At the r²SCAN level, AgAl4O7 [C2/m] shows a net magnetic moment of 0.00 μB/atom.
At the r2SCAN+rVV10 level, NaLa2Sb2TeSeI [P4/nmm] shows a volume of 29.8 Å³/atom.
At the GGA-PBEsol level, β-Ta [P4_2/mnm] shows a volume of 18.1 Å³/atom. In the lab, Ta (P-421m) shows a volume of 18.34 Å³/atom (diffraction).
According to r2SCAN+rVV10, Sr2BeSb2 [Pmmn] (remark: another defect is cheaper) has an energy of the cheapest swap of two unlike atoms of 3.32 eV.